* Hf2Pt2Se7Te in P3m1, P = 8 GPa: LDA (VWN) calculated Eg 0.00 eV
* BaF4Ge in Amm2: hybrid DFT (HSE06) calculated Eg 4.98 eV
* WV2S2Se4 in Cm: DFT (LDA) calculated Eg 0.00 eV
* Cd2PbS2Te in I-4m2, on the lattice of Cd2HgS2Te: DFT (LDA) calculated Eg 0.66 eV
* As2CaNiTi in I-4m2: PBEsol+DMFT calculated Eg 0.00 eV
* Ga3AlSeTe5 in Cm: DFT-PBEsol calculated Eg 0.42 eV
* PtAl in Pmmn: HSE12s calculated Eg 0.00 eV [lab value: PtAl (cubic chiral B20 (FeSi type), P213): band gap 0 eV (metallic, no gap)]
* C2N2TaTi3 in P3m1: hybrid DFT (HSE06) calculated Eg 0.00 eV
* BaNSn in P4_2/mmc: hybrid DFT (HSE06) calculated Eg 0.00 eV
* tetrataenite (FeNi), (110) plane strained biaxially by +0.5%: vdW-DF2 calculated Eg 0.00 eV
* O4TaY in Cmc2_1: RS-DDH calculated Eg 5.75 eV [lab value: O4TaY (P2/c): optical gap 5.1 eV (at an unstated temperature, from absorption and luminescence, on a powder)]
* S8SnTa2V in Pmm2: HISS calculated Eg 0.00 eV